First-principles data

double perovskite Ba2YOsO6, substitutional Hf on the Y site, 1 in 4
functional: revPBE0
remark: not the ground state; doubtful
total spin moment ms of the cell: 1 μ_B

SrFeN2 (space group P21/c), (110) surface, 8.8 Å film
functional: N12
remark: doubtful: it includes the strain energy of another functional's geometry
surface energy σ: 0.9 J/m2

Nb3CN2 (space group P-62m, no. 189), (10-10) surface plane, 17.8 Å film
functional: DFT-r2SCAN
E_vac − EF: 4.0 eV

Ba6PtAu2Zn (space group R3), neutral Au vacancy (next to 6 Ba and 1 Pt), 30-atom cell
functional: DFT-r2SCAN
D(E) averaged from about 0.4 eV below to about 0.4 eV above EF: 0.829 states/eV per atom

Bi2Sb4S2Te7 (space group P3m1, no. 156), substitutional Cl on the Te site (site 5 of 7), 1 in 21
functional: SevenNet-0+D3(BJ) (machine-learned potential)
ΔE_sub: -1.0 eV

CsRh2As2 (space group I4/mmm, no. 139), (101) surface plane, 3.8 Å film
functional: PBEsol+DMFT
maximum PM-phase persistent d-shell moment: 0.101 μ_B
max. instantaneous d moment: 1.198 μ_B
ratio of the quasiparticle effective mass to the band mass: 1.083

Sr2Mg2GaSn (space group Pmc21, no. 26)
functional: DFT-r2SCAN
theoretical electronic band gap: 0.0 eV

cuprous chromite (CuCrO2) (space group Cmcm, no. 63)
functional: DFT-PBEsol
largest atomic spin magnetic moment: 2.394 μ_B
lab value: CuCrO2 (R-3m): ordered moment = 2.8 μB (single crystal, for Cr, 5 K, neutron diffraction)